First-principles data

compound; space group; case; method; atomic volume [Å^3/atom]; experimental value
InKS₂; I-42d; -; DFT-PBE; 30.3; InKS2 (C2/c): volume = 27.91 Å³/atom (diffraction)
Be₄CrTi; P-3m1; -; DFT-r2SCAN; 10.3; -
ZnMn₄MgAs₄; I-42m; -; DFT-r2SCAN; 20.9; -
AlCs₃Cl₆; Fm-3m; -; r2SCAN+rVV10; 33.3; -
Re₅V₃B₄; P1; -; DFT-r2SCAN; 11.1; -
Laves phase Bi₂Cs; Fd-3m; -; DFT-r2SCAN; 39.0; -
ilmenite-type LiAsO₃; -; -; DFT-HSE06; 9.5; volume = 9.48 Å³/atom (diffraction)
FeCo₂S₄; Fd-3m; non-spin-polarized; DFT-PBE; 14.3; -
LiGaPO₄F; P-1; -; DFT-r2SCAN; 10.4; -
Mn₇YO₁₂; Im-3; -; r2SCAN+U; 10.3; -
YLaF₆; Pmn2₁; -; DFT-r2SCAN; 13.2; -
Na2TiN2; P4/nmm; -; DFT-HSE06; 12.2; -
SnMnF₈; Cmmm; -; r2SCAN+rVV10; 11.7; -
Ba2Mn2SnAs4; P-4m2; -; DFT-r2SCAN; 26.2; -
HfCoAs2; P-3m1; -; DFT-r2SCAN; 17.0; -
Bi₄Zn₃MgBa₂; C222; -; r2SCAN+rVV10; 29.5; -